{"formula": "GaAl2BAs4", "sg": "Cm", "xc": "r2SCAN", "computed bandgap energy [eV]": 0.5}
{"formula": "CdZn3SO3", "sg": "Pm", "case": "-0.75% biaxial strain in the (001) plane", "xc": "PBEsol", "computed bandgap energy [eV]": 0.2}
{"formula": "wurtzite gallium nitride", "case": "+0.75% biaxial strain in the (0001) plane", "xc": "GLLB-SC", "computed bandgap energy [eV]": 3.1, "experiment": "unstrained GaN (wurtzite, P63mc): band gap = 3.4 eV (at Γ)"}
{"formula": "1T-SnSSe", "case": "+2.4% biaxial strain in the (0001) plane", "xc": "GW (G0W0@PBE)", "computed bandgap energy [eV]": 1.1, "experiment": "SnSSe (alloy, P-3m1): band gap = 1.59 eV (nanostructure, diffuse reflectance)"}
{"formula": "ordered W0.5Mo0.5Te2", "case": "nanosheet, -1.2% biaxial strain in its plane", "xc": "HSE06@PBE", "computed bandgap energy [eV]": 1.6}
{"formula": "Sc2PCl2I", "case": "sheet", "xc": "PBE", "computed bandgap energy [eV]": 1.0}
{"formula": "WMoS4", "sg": "P-6m2", "case": "+3% biaxial strain in the (0001) plane, other dimensions held", "xc": "GLLB-SC", "computed bandgap energy [eV]": 0.7, "experiment": "unstrained WMoS4 (alloy, P63/mmc): band gap = 1.4 eV (photoluminescence at ambient conditions)"}
{"formula": "Cd3S2Se", "sg": "Cm", "case": "-0.75% biaxial strain in the (100) plane", "xc": "LDA", "computed bandgap energy [eV]": 0.7}
{"formula": "TlGaBi2", "sg": "P4/mmm", "xc": "LAK", "computed bandgap energy [eV]": 0.0}
{"formula": "1T-SnSe2", "sg": "P-3m1", "case": "-0.5% biaxial strain in the (0001) plane", "xc": "PBE+D3(BJ)", "computed bandgap energy [eV]": 0.4, "experiment": "SnSe2 (P-3m1): band gap = 1.0 eV (n-type)"}
{"formula": "wurtzite aluminum arsenide", "xc": "revPBE+D3(BJ)", "computed bandgap energy [eV]": 1.8, "experiment": "AlAs (cubic, F-43m): band gap = 2.16 eV (indirect)"}
{"formula": "SrAl2HfO6", "sg": "Imm2", "case": "at 3 GPa", "xc": "PBEsol", "computed bandgap energy [eV]": 4.1}